Calculated properties

Experimentally, unstrained Cu2CdSnSe4 (I-42m) has a volume of 24.26 Å³/atom (diffraction).
Q: What does r2SCAN meta-GGA give for stannite-type copper cadmium tin selenide (uniaxial strain ∥ [100]: -2%)?
A: The cell volume per atom is 24.5 Å³ per atom.

Q: What does r2SCAN meta-GGA give for the yttrium nickel germanide YNiGe<sub>2</sub> (#63) (under biaxial strain of +3% in the (010) plane)?
A: The lattice constant a is 4.225 angstrom, the unit cell dimension b is 16.17 angstrom, the c is 4.229 angstrom, the ρ<sub>calc</sub> is 6.733 g/cm3, the nearest-neighbor distance averaged over all atoms is 2.508 angstrom and the shortest Ge nearest-neighbour distance is 2.278 angstrom.

Task: estimate the PET-OMat-S (machine-learned potential) result for GeFe<sub>2</sub>O<sub>4</sub> (#227) (under biaxial strain of -1% in the (111) plane).
Answer: E(ε) − E(0) 1.625 meV per atom and average in-plane stress (σ<sub>xx</sub> + σ<sub>yy</sub>)/2 (tensile > 0) -2.336 GPa

Task: estimate the DFT (PBEsol) result for the barium strontium yttrium oxide BaSrY<sub>2</sub>O<sub>5</sub> (#1).
Answer: cell volume per atom 16.4 Å³ per atom

Task: estimate the DFT (PBEsol) result for the potassium tantalum ruthenium oxide K<sub>2</sub>TaRuO<sub>6</sub> (#225) (remark: not the ground state; doubtful).
Answer: E<sub>f</sub> -2.02 eV per atom

Q: What does r2SCAN meta-GGA give for In4C3 (R-3m)?
A: The electronic density of states near the Fermi level (within about 0.2 eV) is 0.026 states/eV per atom.

Q: What does HSE06 hybrid DFT give for the sodium scandium silver chloride NaScAg<sub>2</sub>Cl<sub>6</sub> (#146) (at 6 gigapascals)?
A: The cell volume per atom is 21.3 Å³ per atom.

Q: What does SCAN give for Pb<sub>2</sub>GeSiP<sub>4</sub> (#82) (lattice fixed to that of Hg<sub>2</sub>GeSiP<sub>4</sub>)?
A: The electronic density of states near the Fermi level (within about 0.2 eV) is 0.249 states/eV per atom.